Compound & Functional & V/N [Å³ per atom] & observed \\
\hline
27H-silicon carbide & PBEsol & 10.3 & SiC (24-layer polytype, R3m): volume 10.37 Å³/atom (diffraction) \\